BaLaGa₃O₇ (space group Cmm2); r2SCAN, at 300 K with vibrations; equilibrium volume at 300 K (r2SCAN + phonons) 15.22 Å³ per atom
La₃MgO (space group Pm3̄m); r2SCAN+rVV10, at 300 K with vibrations; equilibrium volume at 300 K (r2SCAN + phonons) 26.82 Å³ per atom
AlVO₄ (space group P1̄); r2SCAN, at 300 K with vibrations; equilibrium volume at 300 K (r2SCAN + phonons) 11.89 Å³ per atom
MgZn₂Te₃ (space group Cc); r2SCAN+rVV10, at 300 K with vibrations; equilibrium volume at 300 K (r2SCAN + phonons) 30.04 Å³ per atom
LaIr₆B₄ (space group P6/mmm); r2SCAN, at 300 K with vibrations; equilibrium volume at 300 K (r2SCAN + phonons) 14.47 Å³ per atom
γ-Ca₂SiO₄ (space group Pnma); r2SCAN, at 300 K with vibrations; equilibrium volume at 300 K (r2SCAN + phonons) 13.87 Å³ per atom [experimental value: volume 13.81 Å³/atom (diffraction)]
SrBe2N2 (space group I4/mcm); r2SCAN, at 300 K with vibrations; equilibrium volume at 300 K (r2SCAN + phonons) 12.04 Å³ per atom [experimental value: volume 11.93 Å³/atom (diffraction)]
Nb₄N₅ (space group I4/m); r2SCAN, at 300 K with vibrations; equilibrium volume at 300 K (r2SCAN + phonons) 11.36 Å³ per atom [experimental value: volume 11.28 Å³/atom (diffraction)]
SmPdSb₂ (space group P4/nmm); r2SCAN, at 300 K with vibrations; equilibrium volume at 300 K (r2SCAN + phonons) 24.59 Å³ per atom
full-Heusler Fe₂TiSi; r2SCAN, at 300 K with vibrations; equilibrium volume at 300 K (r2SCAN + phonons) 11.33 Å³ per atom
BiSb (space group R3m); r2SCAN+rVV10, at 300 K with vibrations; equilibrium volume at 300 K (r2SCAN + phonons) 33.55 Å³ per atom
MnP-type NiSi (space group Pnma); r2SCAN, at 300 K with vibrations; equilibrium volume at 300 K (r2SCAN + phonons) 12.03 Å³ per atom [experimental value: volume 12.15 Å³/atom (diffraction)]